| Formula | Space group | Case | Method | Calculated lowest direct bandgap [eV] | lab value |
|---|---|---|---|---|---|
| hexagonal cadmium(II) telluride | - | - | DFT (r2SCAN) | 1.109 | CdTe (P63mc): band gap = 1.47 eV (film, UV-Vis absorption) |
| trigonal Ga2TeSe | P3m1 | 2D slab, 4 layers | HSE06@PBE | 0.972 | GaTe0.5Se0.5 (alloy, monoclinic, C2/m): band gap = 1.8 eV (nanostructure, photoluminescence) |
| GeSSe | P3m1 | sheet, 1 layer | hybrid DFT (HSE06) | 1.450 | - |
| GeSi5 | Imm2 | (100) surface, 5.8 Å film, hydrogen-capped | DFT-PBE | 1.479 | - |
| wolframite InTaO4 | P2/c | - | optB88-vdW | 3.779 | - |
| monoclinic In2SeS | P21/m | - | HSE06@PBE | 1.839 | - |
| BaCeO2F2 | R3m | - | DFT-PBE | 1.867 | - |
| rhombohedral SnGe3 (11-20) surface | R3m | 8.3 Å film, hydrogen-capped | DFT-PBE | 0.943 | - |
| marcasite-type osmium diphosphide (010) surface | Pnnm | 17.7 Å film | hybrid DFT (HSE06) | 1.307 | - |
| rhombohedral B2NP (11-20) surface | R3m | 8.7 Å film | hybrid DFT (HSE06) | 1.848 | - |
| hafnium(IV) oxide (HfO2) | - | (001)-oriented slab, about 8 Å thick | DFT (LDA) | 3.218 | - |
| wurtzite indium monophosphide (10-10) surface | P63mc | 10.9 Å film | HSE06@PBE | 1.558 | InP (P63mc): band gap = 1.42 eV (nanostructure, 300 K, photoluminescence) |